| compound | space group | case | functional | remark | result | experiment |
|---|---|---|---|---|---|---|
| trigonal MgZn2O3 | P-3m1 | - | HSE06 hybrid DFT | - | theoretical band gap 3.60 eV | MgZn2O3 (alloy, P63mc): band gap = 3.99 eV (film, optical transmission) |
| monoclinic TaNbGe2Si2 | C2/m | - | r2SCAN+SOC | - | theoretical band gap 0.00 eV | - |
| trigonal Ba2AgAu | P3m1 | - | rSCAN | - | theoretical band gap 0.00 eV | - |
| rhombohedral ThOHI | R-3m | - | DFT-LDA | - | theoretical band gap 2.56 eV | - |
| tetragonal Zn3SnTe4 | I-42m | - | HSE06 hybrid DFT | - | lowest ω_opt(Γ) (< 0 if imaginary) 32.07 cm-1 | - |
| orthorhombic NiPtCuAl | Pmmm | - | SevenNet-l3i5 (machine-learned potential) | - | K_0 178 GPa | - |
| orthorhombic TaW3Mo4 | Pmmm | -0.75% biaxial strain parallel to (100) | EAM (force field) | - | E(ε) − E(0) 2.687 meV atom⁻¹; average in-plane normal stress (+ tensile, − compressive) -3.575 GPa | - |
| trigonal Zr2S2SeTe | P3m1 | - | BEEF-vdW | - | volume per atom 27.5 Å^3/atom | - |
| orthorhombic Cl3F | Cmc2_1 | - | r2SCAN+D4 | - | volume per atom 23.8 Å^3/atom | - |
| tetragonal Sc6AgAuIn4 | I4/mmm | - | r2SCAN meta-GGA | - | N(E) within ~0.4 eV of E_F 0.766 states/eV per atom | - |
| hexagonal AuRh | P-6m2 | in the unit cell of IrRh | HISS | without LO-TO splitting | ω_max(Γ) 283 cm-1 | - |
| rhombohedral Ge3Pb6C | R3m | - | rev-vdW-DF2 | - | N(E) within ~0.2 eV of E_F 0.256 states/eV per atom | - |
| CaBi2HfO6 | R3 | - | BEEF-vdW | - | volume per atom 15.5 Å^3/atom | - |
| tetragonal CaPtP | I4_1md | - | r2SCAN meta-GGA | - | N(E) within ~0.2 eV of E_F 0.317 states/eV per atom; Drude plasma energy ħω_p averaged over directions 4.108 eV; intraband plasma frequency ω_p (E ∥ ab) 4.279 eV; c-axis Drude plasma frequency 3.743 eV; ρ × λ (directional average) 19.04 10⁻¹⁶ Ω m²; ρ_0λ within the basal plane 16.79 10⁻¹⁶ Ω m² | - |
| Ba2CaWO6 | Fm-3m | - | PET-OMat-S (machine-learned potential) | - | volume per atom 15.5 Å^3/atom | Ba2CaWO6 (I4/m): volume = 14.76 Å³/atom (diffraction) |
| tetragonal TiRhAl2 | I4/mmm | P = 4.5 GPa | r2SCAN+SOC | - | net magnetic moment μ 0.33 μ_B/atom | - |
| hexagonal ordered Sn0.25Si0.75 | P-6m2 | [0001] axis strained uniaxially by +0.5% | r2SCAN+rVV10 | - | N(E) within ~0.2 eV of E_F 0.099 states/eV per atom | - |
| Na2ZnGeCl6 | R3 | - | PET-OMAD-S (machine-learned potential) | - | volume per atom 25.7 Å^3/atom | - |
| monoclinic Ga2AlP2Sb | Cm | - | PET-OMAD-S (machine-learned potential) | - | G_H 38.61 GPa; Young's modulus E in the Hill approximation 97.45 GPa; Poisson's ratio from the Hill-averaged bulk and shear moduli 0.262; Vickers hardness (empirical model) 5.830 GPa; longitudinal sound velocity v_l (polycrystalline) 5.289 km/s; polycrystalline shear wave velocity 3.003 km/s | - |
| hexagonal RuAl4 | P-6m2 | - | r2SCAN meta-GGA | - | ρ(300 K) 7.2 μΩ·cm | - |
| hexagonal WRu3 | P6_3/mmc | - | r2SCAN meta-GGA | - | phonon resistivity ρ_ph perpendicular to c at T = 300 K 37.08 μΩ·cm; ρ_ph(300 K) along c 19.41 μΩ·cm; dimensionless electron–phonon coupling λ_el-ph 0.885; electron mean free path (EMFP) at 300 K 3.338 nm | - |
| orthorhombic BaCuZn2Ga | Imm2 | in the unit cell of BaAgZn2Ga | DFT (PBEsol) | - | N(E) within ~0.2 eV of E_F 0.516 states/eV per atom; Drude plasma energy ħω_p averaged over directions 4.152 eV; ρ × λ (directional average) 18.51 10⁻¹⁶ Ω m² | - |
| orthorhombic Zr2O | Pnnm | - | r2SCAN meta-GGA | - | volume per atom 15.9 Å^3/atom | - |
| tetragonal TiPtAu | P4/nmm | - | PET-MAD-S 1.6 (machine-learned potential) | - | K_0 161 GPa | - |